Simulation summary

Pt2CuAl in I4/mmm was studied in MACE-MPA-0 (machine-learned potential), where its Hill shear modulus equals 67.88 GPa, its Hill-averaged Young's modulus equals 182.6 GPa, its c11 equals 271.4 GPa, its c12 equals 157.8 GPa, its c13 equals 170.4 GPa and its c33 equals 232.6 GPa.
La5Cu4Zn in P4/mmm was studied in PET-OMat-S (machine-learned potential), where its Hill shear modulus equals 19.36 GPa, its Hill-averaged Young's modulus equals 51.52 GPa, its c11 equals 74.00 GPa, its c12 equals 40.24 GPa, its c13 equals 39.71 GPa and its c33 equals 69.89 GPa.
Within SevenNet-l3i5 (machine-learned potential), Co5Pd in P4/mmm is found to have a Hill shear modulus of 67.32 GPa, a Hill-averaged Young's modulus of 176.9 GPa, a c11 of 276.5 GPa, a c12 of 33.28 GPa, a c13 of 154.2 GPa and a c33 of 223.8 GPa.
Hg2Zn2S3Se in Cm was studied in hybrid DFT (HSE06), where its Hill shear modulus equals 23.45 GPa, its Hill-averaged Young's modulus equals 62.58 GPa, its VRH Poisson's ratio equals 0.335, its polycrystalline P-wave velocity equals 3.898 km s⁻¹, its polycrystalline shear wave velocity equals 1.943 km s⁻¹ and its Debye characteristic temperature from elastic data equals 226.2 K.
Within hybrid DFT (HSE06), Zr2Rh2SbAs in P-4m2 is found to have a Hill shear modulus of 70.95 GPa, a Hill-averaged Young's modulus of 185.3 GPa, an alloy formation enthalpy from the F-43m parent compounds ZrRhSb and ZrRhAs of 23.62 meV/atom, a VRH Poisson's ratio of 0.306, a polycrystalline P-wave velocity of 5.524 km s⁻¹ and a polycrystalline shear wave velocity of 2.921 km s⁻¹.
Ag3In2Sn2 in C2/m was studied in PET-MAD-S 1.6 (machine-learned potential), where its Hill shear modulus equals 11.51 GPa, its Hill-averaged Young's modulus equals 32.36 GPa, its VRH Poisson's ratio equals 0.406, its polycrystalline P-wave velocity equals 2.987 km s⁻¹, its polycrystalline shear wave velocity equals 1.190 km s⁻¹ and its Debye characteristic temperature from elastic data equals 141.0 K.
Within rev-vdW-DF2, AlSeCl in P3m1 is found to have a Hill shear modulus of 13.34 GPa, a Hill-averaged Young's modulus of 33.79 GPa, a c11 of 72.62 GPa, a c12 of 21.46 GPa, a c13 of 6.04 GPa and a c33 of 30.09 GPa.
Mo4As5P in Cm was studied in PET-OMat-S (machine-learned potential), where its Hill shear modulus equals 77.31 GPa, its Hill-averaged Young's modulus equals 191.7 GPa, its maximum phonon frequency at Γ (simulation cell) equals 350.2 cm⁻¹, its alloy formation enthalpy from the C2/m parent compounds Mo2P3 and Mo2As3 equals -3.438 meV/atom, its VRH Poisson's ratio equals 0.240 and its polycrystalline P-wave velocity equals 5.438 km s⁻¹.
Within GAM, BeSiP2 in I-42d is found to have a Hill shear modulus of 75.86 GPa, a Hill-averaged Young's modulus of 179.4 GPa, a c11 of 170.7 GPa, a c12 of 52.60 GPa, a c13 of 56.30 GPa and a c33 of 176.8 GPa.
Within DFT (PBEsol), Li2CdSiTe3Se in Cm is found to have a Hill shear modulus of 11.65 GPa, a Hill-averaged Young's modulus of 31.07 GPa, a maximum phonon frequency at Γ (simulation cell) of 400.1 cm⁻¹, an alloy formation enthalpy from the I-42m parent compounds Li2CdSiSe4 and Li2CdSiTe4 of 3.473 meV/atom, a VRH Poisson's ratio of 0.334 and a polycrystalline P-wave velocity of 3.193 km s⁻¹.
Within MACE-MPA-0 (machine-learned potential), BaRu2O6 in P-31m is found to have a Hill shear modulus of 27.38 GPa, a Hill-averaged Young's modulus of 73.99 GPa, a c11 of 171.8 GPa, a c12 of 104.8 GPa, a c13 of 42.94 GPa and a c33 of 91.64 GPa.
Ag3Zn6GaB2O12 in I222 was studied in MACE-MPA-0 (machine-learned potential), where its Hill shear modulus equals 42.52 GPa, its Hill-averaged Young's modulus equals 115.2 GPa, its maximum phonon frequency at Γ (simulation cell) equals 823.7 cm⁻¹, its alloy formation enthalpy from the I-42m parent compounds AgZn2BO4 and AgZn2GaO4 equals 8.786 meV/atom, its VRH Poisson's ratio equals 0.355 and its polycrystalline P-wave velocity equals 5.636 km s⁻¹.
Within PET-OMat-S (machine-learned potential), Sc2SSe2 in Immm is found to have a Hill shear modulus of 32.42 GPa, a Hill-averaged Young's modulus of 80.98 GPa and a VRH Poisson's ratio of 0.249.
Within PET-OMat-S (machine-learned potential), C2Sn5Pb in Pmm2 is found to have a Hill shear modulus of 14.05 GPa, a Hill-averaged Young's modulus of 38.45 GPa, a maximum phonon frequency at Γ (simulation cell) of 552.7 cm⁻¹, a VRH Poisson's ratio of 0.368, a polycrystalline P-wave velocity of 3.205 km s⁻¹ and a polycrystalline shear wave velocity of 1.465 km s⁻¹.
Within MACE-MPA-0 (machine-learned potential), MoNi5 in F-43m is found to have a Hill shear modulus of 110.5 GPa, a Hill-averaged Young's modulus of 287.9 GPa, a c11 of 370.0 GPa, a c12 of 181.2 GPa, a c44 of 122.7 GPa and a VRH Poisson's ratio of 0.303.
Within r²SCAN+D3(BJ), antimony tritelluride (Sb2Te3) in C2/m is found to have a Hill shear modulus of 19.77 GPa, a Hill-averaged Young's modulus of 48.66 GPa and a VRH Poisson's ratio of 0.230. In experiments on Sb2Te3 (R-3m), the shear modulus is 18 GPa (polycrystal, 300 K, resonant ultrasound) and the Young's modulus is 45 GPa (polycrystal, 300 K, resonant ultrasound).
Within PET-MAD-S 1.6 (machine-learned potential), MgAuZn2 in I4/mmm is found to have a Hill shear modulus of 22.76 GPa, a Hill-averaged Young's modulus of 62.38 GPa, a c11 of 113.9 GPa, a c12 of 83.43 GPa, a c13 of 64.83 GPa and a c33 of 85.98 GPa.
MgHf2In3 in Cmmm was studied in PET-OMAD-S (machine-learned potential), where its Hill shear modulus equals 45.64 GPa, its Hill-averaged Young's modulus equals 115.9 GPa, its VRH Poisson's ratio equals 0.270, its polycrystalline P-wave velocity equals 3.882 km s⁻¹, its polycrystalline shear wave velocity equals 2.180 km s⁻¹ and its Debye characteristic temperature from elastic data equals 262.1 K.
MgHgZn2SeS3 in Cm was studied in SevenNet-l3i5 (machine-learned potential), where its Hill shear modulus equals 19.18 GPa, its Hill-averaged Young's modulus equals 51.61 GPa, its maximum phonon frequency at Γ (simulation cell) equals 327.9 cm⁻¹, its alloy formation enthalpy from the Cm parent compounds MgHgZn2Se4 and MgHgZn2S4 equals -7.851 meV/atom, its VRH Poisson's ratio equals 0.345 and its polycrystalline P-wave velocity equals 4.156 km s⁻¹.
BaSr5Sn2Te8 in Amm2 was studied in PET-OMAD-S (machine-learned potential), where its Hill shear modulus equals 18.83 GPa, its Hill-averaged Young's modulus equals 47.45 GPa, its maximum phonon frequency at Γ (simulation cell) equals 144.8 cm⁻¹, its alloy formation enthalpy from the Pmm2 parent compounds Ba3SnTe4 and Sr3SnTe4 equals 6.717 meV/atom, its VRH Poisson's ratio equals 0.260 and its polycrystalline P-wave velocity equals 3.310 km s⁻¹.
Zr3RuFe2 in P4/mmm was studied in PET-OMat-S (machine-learned potential), where its Hill shear modulus equals 67.85 GPa, its Hill-averaged Young's modulus equals 178.2 GPa, its c11 equals 295.3 GPa, its c12 equals 88.61 GPa, its c13 equals 92.30 GPa and its c33 equals 294.1 GPa.
Within DFT (PBEsol), K4Ag2Au2SeS3 in Imm2 is found to have a Hill shear modulus of 17.76 GPa, a Hill-averaged Young's modulus of 46.13 GPa, a maximum phonon frequency at Γ (simulation cell) of 278.7 cm⁻¹, an alloy formation enthalpy from the P-6m2 parent compounds K2AgAuS2 and K2AgAuSe2 of -0.687 meV/atom, a VRH Poisson's ratio of 0.299 and a polycrystalline P-wave velocity of 3.441 km s⁻¹.
TaCo5Al4 in P4/mmm was studied in MACE-MPA-0 (machine-learned potential), where its Hill shear modulus equals 97.50 GPa, its Hill-averaged Young's modulus equals 250.4 GPa, its c11 equals 300.8 GPa, its c12 equals 130.7 GPa, its c13 equals 144.0 GPa and its c33 equals 301.0 GPa.
Within MACE-MPA-0 (machine-learned potential), BeZnTe2 in Cm is found to have a Hill shear modulus of 27.33 GPa, a Hill-averaged Young's modulus of 70.66 GPa, a VRH Poisson's ratio of 0.293, a polycrystalline P-wave velocity of 4.229 km s⁻¹, a polycrystalline shear wave velocity of 2.290 km s⁻¹ and a Debye characteristic temperature from elastic data of 256.0 K.